First-principles data

- rock-salt CaSe, at the r2SCAN+rVV10 geometry: G0W0@r²SCAN calculated least direct gap 5.10 eV [observed: smallest direct gap = 4.9 eV (at an unstated temperature)]
- ReCl3 (space group R-3m): r²SCAN+D4 lattice constant a 10.235 Å, lattice constant c 20.692 Å [observed: a = 10.27, c = 20.37 Å]